With r²SCAN, we obtain for monoclinic Mn₅S₆ in C2/m an average volume per atom of 17.8 Å³/atom.

With r2SCAN+rVV10, we obtain for trigonal Be₂ScAlTe₅ in P3m1 an average volume per atom of 27.0 Å³/atom.

Experimentally, MnS2 (Pa-3) has a volume of 18.76 Å³/atom (diffraction). With r2SCAN+rVV10, we obtain for pyrite-type MnS₂ an average volume per atom of 18.2 Å³/atom.

In experiments on FeF2 (P42/mnm), the volume is 12.17 Å³/atom (diffraction). Calculations on rutile-type FeF₂ with r2SCAN+U yield an average volume per atom of 12.2 Å³/atom.

With r²SCAN, we obtain for rhombohedral CaMnO₂ in R3̄m an average volume per atom of 12.2 Å³/atom.

Calculations on rhombohedral Ta₃Nb₃Sn₂ in R32 with GGA-PBE yield an average volume per atom of 18.8 Å³/atom.

With r2SCAN+U, we obtain for Fe2AlMoO6 in P1 an average volume per atom of 10.3 Å³/atom.

With GGA-PBE, we obtain for CaPt in Pm-3m an average volume per atom of 21.3 Å³/atom.

In the lab, Gd3Ni2 (C2/m) shows a volume of 23.18 Å³/atom (293 K, diffraction). Calculations on orthorhombic Gd₃Ni₂ in Cmcm with GGA-PBE yield an average volume per atom of 24.4 Å³/atom.

With r²SCAN, we obtain for trigonal SrHgSn in P3m1 an average volume per atom of 30.8 Å³/atom.

With r²SCAN, we obtain for monoclinic UC₂Te in C2/m an average volume per atom of 21.7 Å³/atom.

Calculations on KCuMn2S3 in Fmmm with GGA-PBE yield an average volume per atom of 22.1 Å³/atom.

Calculations on tetragonal Li₂BeCO₄ in I4̄ with r²SCAN yield an average volume per atom of 7.5 Å³/atom.

Calculations on tetragonal LiV₂F₆ in P4₂/mnm with r2SCAN+rVV10 yield an average volume per atom of 11.0 Å³/atom.

With r²SCAN, we obtain for TlGaSnSe4 in I222 an average volume per atom of 31.2 Å³/atom.

Calculations on orthorhombic Li₃AlP₂ in Ibam with HSE yield an average volume per atom of 16.4 Å³/atom.